DFT results

compound	symmetry	case	method	remark	top optical phonon [cm⁻¹]	experimental value
SrZn2SnGe	#107	-	HISS	without LO-TO splitting	217	-
rubidium azide	#166	-	PET-OMAD-S (machine-learned potential)	without LO-TO splitting	2126	RbN3 (I4/mcm): highest zone-centre phonon = 2008 cm⁻¹ (infrared)
Sb4Se3	R-3m	+2% uniaxial strain along [1-100], other dimensions held	MACE-MPA-0+D3(BJ) (machine-learned potential)	without LO-TO splitting	173	-
caesium zirconium chloride	#164	+1.5% uniaxial deformation along [1-100]	DFT-HSE06	without LO-TO splitting	320	-
SrZn3Si	#107	-	PET-MAD-S 1.6 (machine-learned potential)	without LO-TO splitting	278	-
wurtzite AlSb	P63mc	-0.75% biaxial strain in the (0001) plane	DFT-r2SCAN	without LO-TO splitting	328	unstrained AlSb (F-43m): highest zone-centre phonon = 319 cm⁻¹ (infrared reststrahlen reflectivity)
D03 Fe3Ga	-	P = 6 GPa	DFT-r2SCAN	without LO-TO splitting	305	-
Ti2NbSi2	#127	-3% uniaxial deformation along [110]	DFT-HSE06	without LO-TO splitting	508	-
CdI2-type silicon(IV) sulfide	-	(0001) plane strained biaxially by +1.5%	MACE-MPA-0+D3(BJ) (machine-learned potential)	without LO-TO splitting	477	unstrained SiS2 (bulk chain structure of edge-sharing tetrahedra, Ibam): highest zone-centre phonon = 630 cm⁻¹ (Raman)
sulfur(IV) oxide	#41	P = 2 GPa	rVV10	without LO-TO splitting	1216	SO2 (Aea2) at ambient pressure: highest zone-centre phonon = 1322 cm⁻¹ (infrared absorption)
Sr2Y2LiAgSe6	#38	-	MACE-MPA-0 (machine-learned potential)	without LO-TO splitting	376	-
AgCuSn	I4/mmm	-	PET-OMAD-S (machine-learned potential)	without LO-TO splitting	182	-
Ag2SI4	I4/m	-	DFT-PBEsol	without LO-TO splitting	176	-
CdRh2Zn	Fm-3m	-	PET-OMAD-S (machine-learned potential)	without LO-TO splitting	217	-
Cu2InAlOSe3	P1	-	MACE-MPA-0+D3(BJ) (machine-learned potential)	without LO-TO splitting	640	-
RuCu	#123	-	DFT (LDA)	without LO-TO splitting	265	-
ZnHfF6	#148	at the lattice parameters of ZnTiF6	DFT-r2SCAN	without LO-TO splitting	650	-
CdAgCu	#107	-	DFT-PBEsol	without LO-TO splitting	166	-
Ca2NiPd	#225	at the lattice parameters of Ca2PtPd	PET-OMat-S (machine-learned potential)	without LO-TO splitting	206	-
LiBa4AuC2O10	#121	-	DFT-HSE06	without LO-TO splitting	1476	-
TiAg3	P63/mmc	+2% biaxial strain in the (0001) plane, other dimensions held	DFT-PBEsol	without LO-TO splitting	197	-
CrB-type scandium monosilicide	#63	P = 7.5 GPa	HSEsol	without LO-TO splitting	448	-
Na3TeF	#221	+1.2% uniaxial deformation along [111]	r²SCAN+D4	without LO-TO splitting	244	-
MoV2C2	R-3m	-	DFT-r2SCAN	without LO-TO splitting	640	-
YZnNiGe2	#119	-	PET-OMat-S (machine-learned potential)	without LO-TO splitting	255	-
B19 TiPt	-	(001) plane strained biaxially by +2%	DFT-r2SCAN	without LO-TO splitting	237	-
ScRhCuSi2	#119	-	PET-OMat-S (machine-learned potential)	without LO-TO splitting	481	-
L12 Ag3In	-	+0.5% uniaxial deformation along [111]	DFT-HSE06	doubtful: the k-mesh, or the interpolation on it, may be too coarse; without LO-TO splitting	144	-
ScMnPt2	#139	-	DFT-PBEsol	without LO-TO splitting	270	-
ordered Mo1.5W0.5N	#25	+2% [001] uniaxial strain, lateral dimensions fixed	DFT-PBEsol	without LO-TO splitting	562	-
Y2ScIn2	#71	-	DFT-PBEsol	without LO-TO splitting	220	-
Sc2AlN3	#164	-	DFT-PBEsol	without LO-TO splitting	701	-